Task: estimate the DFT (r2SCAN) result for ZnWN2 (zinc tungsten nitride) (P63/mmc, no. 194).
Answer: volume 9.9 Å³/atom

Q: What does PET-OMAD-S (machine-learned potential) give for LaSbS2F2 (Pmn21, no. 31) (+2.25% (001) biaxial strain)?
A: The volume is 18.9 Å³/atom.

Q: What does DFT-PBEsol give for Z-phase CrTaN (P4/nmm, no. 129) (+1.5% (001) biaxial strain)?
A: The volume is 11.1 Å³/atom.

Q: What does GFN1-xTB (tight binding) give for B2AsP (R3m, no. 160) (m/n superlattice, m = 2, n = 2)?
A: The volume is 12.5 Å³/atom.

Task: estimate the DFT (LDA) result for B20 AlPt (P213, no. 198).
Answer: volume 14.2 Å³/atom

Q: What does DFT-PBEsol give for AlY3GeO8 (Cm, no. 8)?
A: The volume is 12.9 Å³/atom.

Task: estimate the PET-OMAD-S (machine-learned potential) result for AuRhS2 (gold rhodium sulfide) (R-3m, no. 166).
Answer: volume 18.5 Å³/atom

Q: What does DFT-PBEsol give for Al4PAs2Sb (R3m, no. 160) (uniaxial [0001] strain of +3%)?
A: The volume is 24.2 Å³/atom.

Task: estimate the DFT-PBEsol result for Ca2Rh3Ni intermetallic (R-3m, no. 166).
Answer: volume 16.6 Å³/atom

Task: estimate the DFT-PBEsol result for AlCuSeTe (Cc, no. 9).
Answer: volume 23.9 Å³/atom

Task: estimate the r2SCAN+rVV10 result for MgCd2S3 (magnesium cadmium sulfide) (Immm, no. 71).
Answer: volume 19.3 Å³/atom

Task: estimate the hybrid DFT (HSE06) result for Hf4AuGa intermetallic (I422, no. 97).
Answer: volume 20.3 Å³/atom

Q: What does HSEsol give for SrCaRu2Ge2 (strontium calcium ruthenium germanide) (P4mm, no. 99)?
A: The volume is 21.4 Å³/atom.

Q: What does r2SCAN+D3(BJ) give for SiS2F5 (C2/m, no. 12)?
A: The volume is 14.2 Å³/atom.

Q: What does hybrid DFT (HSE06) give for Au3BiSe4 (gold bismuth selenide) (I-42m, no. 121)?
A: The volume is 27.6 Å³/atom.

Q: What does MACE-MPA-0 (machine-learned potential) give for Al2Si2O7 (C2/m, no. 12)?
A: The volume is 10.1 Å³/atom.

Q: What does SCAN+rVV10 give for SnS2 (tin sulfide) (R-3m, no. 166)?
A: The volume is 23.5 Å³/atom.

Task: estimate the optB88-vdW result for Hf2Rh intermetallic (P-3m1, no. 164).
Answer: volume 18.4 Å³/atom

Task: estimate the rVV10 result for PbMg2SiP4 (I-4, no. 82).
Answer: volume 24.2 Å³/atom

Q: What does r2SCAN+D3(BJ) give for ordered In0.5Ga0.5I3 (C2, no. 5)?
A: The volume is 38.0 Å³/atom.

Q: What does DFT (r2SCAN) give for AuNb4SiC2 (P-6m2, no. 187)?
A: The volume is 14.5 Å³/atom.

Q: What does DFT-PBEsol give for ordered PdGe0.5Si0.5 (Pmc21, no. 26)?
A: The volume is 15.2 Å³/atom.

Q: What does rVV10 give for Ga4TeSe2S (Pm)?
A: The volume is 26.6 Å³/atom.

Q: What does DFT-PBEsol give for Rb2NaAsF6 (Fm-3m)?
A: The volume is 16.2 Å³/atom.

Task: estimate the DFT-PBEsol result for LaYPd2 intermetallic (Pm, no. 6).
Answer: volume 23.0 Å³/atom

Q: What does vdW-DF2 give for BaMgAuGa2 (Imm2)?
A: The volume is 26.9 Å³/atom.

Q: What does r2SCAN+D3(BJ) give for Au2SiS3 (Cmc21)?
A: The volume is 22.4 Å³/atom.

Task: estimate the hybrid DFT (HSE06) result for Rh2CuAl3 intermetallic (P3m1, no. 156).
Answer: volume 14.1 Å³/atom

Task: estimate the HSE06+D3(BJ) result for Sn2ZrS5Se (P3m1, no. 156) (+0.8% (0001) biaxial strain).
Answer: volume 22.3 Å³/atom

Task: estimate the PET-OMAD-S+D3(BJ) (machine-learned potential) result for tetragonal PbTiO3 (P4mm) (+3% biaxial strain in the (100) plane).
Answer: volume 12.5 Å³/atom
When unstrained PbTiO3 (P4mm) is measured, the volume is 12.67 Å³/atom (158 K, diffraction).

Task: estimate the DFT (r2SCAN) result for Al2Ga2BAs5 (R3m, no. 160) (+1% (10-10) biaxial strain).
Answer: volume 21.4 Å³/atom

Task: estimate the PET-OMat-S (machine-learned potential) result for Al4GaP2As3 (I-4m2, no. 119) (uniaxial [110] strain of +0.75%).
Answer: volume 22.5 Å³/atom